Calculated properties

## ScTaMn₄ (No. 160), double counting: fixed, bands: pbesol, kelvin: 600
PBEsol+DMFT at 600 K with a fixed double counting, paramagnetic results
calculated paramagnetic-phase band gap from dynamical mean-field theory: 0.0 eV
mass enhancement m*/m from DFT+DMFT: 2.42
DMFT Sommerfeld coefficient Cel/T per formula unit: 74.4 mJ/(mol K²)
largest long-time local moment (z component, paramagnetic DMFT): 1.29 μB
largest DMFT instantaneous local moment m_inst along the spin quantisation axis: 2.43 μB

## CaLu₂(NO₃)₈ (No. 82), (101) slab
DFT-r2SCAN results
surface energy σ: 0.12 J/m²

## CuBi (No. 63)
optB86b-vdW results
formation enthalpy: 0.14 eV atom⁻¹

## Fe₃RhGe₄ (No. 146), (101̄1) slab
DFT-r2SCAN results
surface energy σ: 1.18 J/m²

## Ti₂NbO₅ (No. 12)
r2SCAN+U results
formation enthalpy: -3.00 eV atom⁻¹

## TaCo₄Ge₄ (No. 12)
DFT-r2SCAN results
formation enthalpy: 0.11 eV atom⁻¹

## SbSeS₅ (No. 1)
r2SCAN+rVV10 results
incompressibility: 9 GPa

## AgAl₃O₅ (No. 14)
DFT-r2SCAN results
density: 4.95 g/cm3
formation energy with respect to competing phases: 35 meV per atom
atomization energy per atom: 5.87 eV atom⁻¹

## SrLaMnTaO₆ (No. 7)
DFT-HSE06 results
net spin moment: 0.00 μB per atom

## Mn3CoSi4 (R3)
DFT-r2SCAN results
largest atom-resolved magnetic moment: 2.10 μB
Js: 0.79 T
absolute value of the spin polarization at EF: 58 %
E(lowest non-FM order) − E(FM): 34 meV per magnetic atom

## SrAgNbO4 (Cmcm)
DFT-r2SCAN results
formation enthalpy: -2.46 eV atom⁻¹

## Be2SiO4 (I-4)
DFT-r2SCAN results
net spin moment: 0.00 μB per atom

## ZrW (P321)
DFT-r2SCAN results
density: 11.58 g/cm3
formation energy with respect to competing phases: 35 meV per atom
atomization energy per atom: 6.90 eV atom⁻¹
total DOS at the Fermi energy: 0.60 per eV per atom

## Bi4Se5 (P21/m)
DFT-r2SCAN results
atomic volume: 30.8 Å³/atom

## CaNiIn₂O₅ (No. 62)
r2SCAN+U results
net spin moment: 0.00 μB per atom

## ScTiSbO6 (P21212)
r2SCAN+rVV10 results
density: 5.10 g/cm3
formation energy with respect to competing phases: 0 meV per atom
atomization energy per atom: 6.10 eV atom⁻¹

## TlAuS2 (Cmcm), (150) surface
DFT-r2SCAN results
remark: perhaps lowered by a distortion
surface energy σ: 0.16 J/m²

## CoMnGaCrN₄ (No. 31)
DFT-r2SCAN results
largest atom-resolved magnetic moment: 2.96 μB
Js: 0.41 T
absolute value of the spin polarization at EF: 99 %

## Cu₃Be₂O₅ (No. 115)
r2SCAN+U results
atomic volume: 9.1 Å³/atom

## BiGa₂OF₇ (No. 44)
DFT-HSE06 results
calculated direct gap Eg^dir: 6.02 eV

## BiFeO3 (Pc)
r2SCAN+U results
atomic volume: 13.9 Å³/atom
experiment: BiFeO3 (R3c): volume 12.47 Å³/atom (295 K, diffraction)

## HgNi3O4 (P63/mmc)
r2SCAN+U results
calculated bandgap energy: 1.08 eV

## AlAsO₄ (No. 65)
DFT-HSE06 results
calculated direct gap Eg^dir: 3.62 eV

## Y₄InN₅ (No. 139)
DFT-r2SCAN results
density: 6.27 g/cm3
formation energy with respect to competing phases: 46 meV per atom
atomization energy per atom: 5.82 eV atom⁻¹